Calculated properties

With r²SCAN, we obtain for As1 Bi1 Zr2 in P63/mmc, #194 a shear modulus μ of 59.7 GPa, a Young's modulus of elasticity of 151 GPa, a ν of 0.26, a theoretical density of 8.37 g/cm^3, an incompressibility K of 106 GPa and an elastic anisotropy (universal index) of 0.89.

Calculations on S2 Sc3 Se2 in C2/m, #12 with r²SCAN yield a shear modulus μ of 46.6 GPa, a Young's modulus of elasticity of 113 GPa, a ν of 0.22, a theoretical density of 3.98 g/cm^3, an incompressibility K of 66.4 GPa and an elastic anisotropy (universal index) of 0.32.

Calculations on Bi1 In6 Mg5 in Immm, #71 with r²SCAN yield a shear modulus μ of 9.7 GPa, a Young's modulus of elasticity of 27.1 GPa, a ν of 0.40, a theoretical density of 5.89 g/cm^3, an incompressibility K of 45.9 GPa and an elastic anisotropy (universal index) of 1.2.

Calculations on Ag1 Hf2 Zn2 in P4/mbm, #127 with r²SCAN yield a shear modulus μ of 61.6 GPa, a Young's modulus of elasticity of 159 GPa, a ν of 0.29, a theoretical density of 11.1 g/cm^3, an incompressibility K of 125 GPa and an elastic anisotropy (universal index) of 1.3.

Calculations on B1 Se3 Tl1 in Cc, #9 with r²SCAN yield a shear modulus μ of 9.9 GPa, a Young's modulus of elasticity of 25.8 GPa, a ν of 0.30, a theoretical density of 5.97 g/cm^3, an incompressibility K of 19.2 GPa and an elastic anisotropy (universal index) of 3.5.

With r²SCAN, we obtain for Ge1 Mn1 Ni4 in C2/m, #12 a shear modulus μ of 73.5 GPa, a Young's modulus of elasticity of 195 GPa, a ν of 0.33, a theoretical density of 8.83 g/cm^3, an incompressibility K of 187 GPa and an elastic anisotropy (universal index) of 1.3.

With r2SCAN+rVV10, we obtain for cubic K2PtBr6 in Fm-3m a shear modulus μ of 9.7 GPa, a Young's modulus of elasticity of 25.1 GPa, a ν of 0.29, a theoretical density of 4.67 g/cm^3, an incompressibility K of 20.0 GPa and an elastic anisotropy (universal index) of 0.49. As measured, it has a density of 4.66 g/cm³ (297 K) and a bulk modulus of 15.2 GPa (Brillouin scattering / ultrasonics).

Calculations on Ba3 P3 Sc1 in Pnma, #62 with r2SCAN+rVV10 yield a shear modulus μ of 19.6 GPa, a Young's modulus of elasticity of 50.2 GPa, a ν of 0.28, a theoretical density of 4.14 g/cm^3, an incompressibility K of 37.3 GPa and an elastic anisotropy (universal index) of 0.25.

With r2SCAN+rVV10, we obtain for Cr1 Te8 Ti3 in R-3m, #166 a shear modulus μ of 13.2 GPa, a Young's modulus of elasticity of 34.3 GPa, a ν of 0.30, a theoretical density of 6.03 g/cm^3, an incompressibility K of 26.8 GPa and an elastic anisotropy (universal index) of 2.0.

Calculations on Ag1 N1 O3 in R3m, #160 with r²SCAN yield a shear modulus μ of 6.5 GPa, a Young's modulus of elasticity of 18.5 GPa, a ν of 0.43, a theoretical density of 4.62 g/cm^3, an incompressibility K of 38.2 GPa and an elastic anisotropy (universal index) of 19. As measured, Ag1 N1 O3 (Pbca) has a density of 4.35 g/cm³ (298 K) and a bulk modulus of 28.8 GPa.

With r2SCAN+U, we obtain for Cl1 Cs1 Fe3 K2 O14 P4 in P-1, #2 a shear modulus μ of 28.8 GPa, a Young's modulus of elasticity of 71.5 GPa, a ν of 0.24, a theoretical density of 3.38 g/cm^3, an incompressibility K of 45.0 GPa and an elastic anisotropy (universal index) of 0.58.

With r²SCAN, we obtain for Cu6 Sc1 Ti2 in R-3m, #166 a shear modulus μ of 47.7 GPa, a Young's modulus of elasticity of 127 GPa, a ν of 0.33, a theoretical density of 7.04 g/cm^3, an incompressibility K of 122 GPa and an elastic anisotropy (universal index) of 0.45.